Calculated properties

| Crystal | Symmetry | System | Theory | Remark | Highest phonon wavenumber at q = 0 (without LO–TO splitting) [cm^-1] | expt. |
|---|---|---|---|---|---|---|
| Ti₂ZrHfO₈ | P2, No. 3 | - | PBEsol | without LO-TO splitting | 809 | - |
| PtCo | Pm-3m, No. 221 | - | WC | without LO-TO splitting | 205 | - |
| BiI₃ | - | ultrathin sheet | r²SCAN | without LO-TO splitting | 148 | - |
| L12 Mg3In | Pm-3m | - | PET-MAD-S 1.6 (machine-learned potential) | without LO-TO splitting | 249 | - |
| cuprite Cu₂O | - | - | r²SCAN | without LO-TO splitting | 653 | highest zone-centre phonon = 605 cm⁻¹ (cuprite, single crystal, infrared reflectance with Kramers-Kronig transformation) |
| Pt₂NCl | P-4m2, No. 115 | biaxially strained by +1.6% in the (001) plane, cell otherwise fixed | PET-OMat-S (machine-learned potential) | without LO-TO splitting | 684 | - |
| cubic NbC | - | - | PBE | without LO-TO splitting | 517 | zone-centre TO phonon = 17 THz (zone-centre optical mode, TO and LO not distinguished) |
| SiWS₅ | I4mm, No. 107 | - | PET-OMAD-S (machine-learned potential) | without LO-TO splitting | 500 | - |
| GaAl2As3 | P3m1 | - | GFN1-xTB (tight binding) | without LO-TO splitting | 349 | - |
| MgZr | P-6m2 | - | PBE | without LO-TO splitting | 226 | - |
| Al₂NiRu | P4/mmm, No. 123 | biaxially strained by -2% in the (001) plane | PBEsol | without LO-TO splitting | 379 | - |
| ordered Mg₀.₂₅Zn₀.₇₅Se | R-3m, No. 166 | - | SevenNet-l3i5 (machine-learned potential) | without LO-TO splitting | 241 | - |
| Li₁₆Sb₂N₈O | R-3, No. 148 | - | SevenNet-0 (machine-learned potential) | without LO-TO splitting | 684 | - |
| beta-Si3N4 | P63/m | at 15 GPa | GFN1-xTB (tight binding) | without LO-TO splitting | 941 | Si3N4 (P63/m) at ambient pressure: highest zone-centre phonon = 1047 cm⁻¹ (Raman) |
| PdIr₂ | I4/mmm, No. 139 | biaxially strained by -1.6% in the (001) plane | PBEsol | without LO-TO splitting | 196 | - |
| ZrI4 | P-43m | - | rev-vdW-DF2 | without LO-TO splitting | 244 | - |